DFT results

With PBEsol, we obtain for Ge2SnSiO8 (Pmmm) a density of 5.968 g cm⁻³, a mean NN distance of 1.863 Å, a lattice constant a of 2.923 Å, a cell parameter along the b axis of 6.271 Å, a c-axis length of 6.377 Å and a Si–neighbour distance averaged over the 6 closest atoms of 1.838 Å.
With r2SCAN, we obtain for the (100) facet of D023 ZrAl3 (4.0 Å thick) a WF of 4.0 eV. In the lab, ZrAl3 (phase not stated) shows a work function of 3.31 eV (1400 K, approximate).
Calculations on the (010) facet of CoNiGeSi (P2_1/m) (4.9 Å thick) with RPBE yield a WF of 4.3 eV.
Calculations on the point defect Ge_Pb⁰ in PbSi2Ge3 (P3m1) (relative to the pure elements, supercell of 24 atoms) with PBEsol (remark: doubtful: it includes the strain energy of another functional's geometry) yield a defect formation enthalpy ΔHf of -0.8 eV.
Calculations on the (001) facet of CaC2 (I4/mmm) (9.5 Å thick) with HSE06 yield an electron affinity of 3.9 eV.
With WC, we obtain for Zr4H7O (P-43m) (remark: doubtful: it includes the strain energy of another functional's geometry) a formation enthalpy of -1.0 eV atom⁻¹.
With optB88-vdW, we obtain for the (110) facet of FeNiS4 (P2/m) (10.8 Å thick) (remark: doubtful) a WF of 4.8 eV.
Calculations on the (100) facet of Hg2MgSTe2 (Imm2) (4.5 Å thick) with PBEsol yield a mean NN distance of 2.586 Å, a slab thickness d between the centres of the outermost atoms of 4.144 Å and a smallest interatomic separation of 2.369 Å.
Calculations on NbO2 (Fddd) with PET-OMat-S (machine-learned potential) yield a volume per atom of 12 Å^3/atom. In experiments on NbO2 (I41/a), the volume is 11.72 Å³/atom (diffraction).
With PBEsol, we obtain for the point defect H_i⁰ in BaSrTi2O6 (I4mm) (30-atom simulation cell) a largest displacement magnitude among host-lattice atoms of 0.275 Å.
With HSE06@PBE, we obtain for the (110) facet of GaPO4 (C222_1) (9.7 Å thick) a computed Eg of 6.0 eV. When bulk GaPO4 (P3121) is measured, the band gap is 7.1 eV.
With HSE06@PBE, we obtain for the (110) surface of KNaSe (F-43m) (10.3 Å film) an electron affinity of 1.8 eV.
Calculations on the (11-20) facet of Ga3Al2P2As3 (R3m) (6.0 Å thick) with PBE yield an electron affinity of 4.9 eV.
With PBE+D3, we obtain for a 2D slab of P (in-plane strain εxx = εyy = +0.8%) an ionization potential (IP) of 5.1 eV.
With LDA, we obtain for the (10-10) facet of CsNiCl3-type CsCdBr3 (19.8 Å thick) an ionization potential (IP) of 6.0 eV.
With vdW-DF-cx, we obtain for a sheet of InTe (R3m) (1 layer) an electron affinity of 3.8 eV.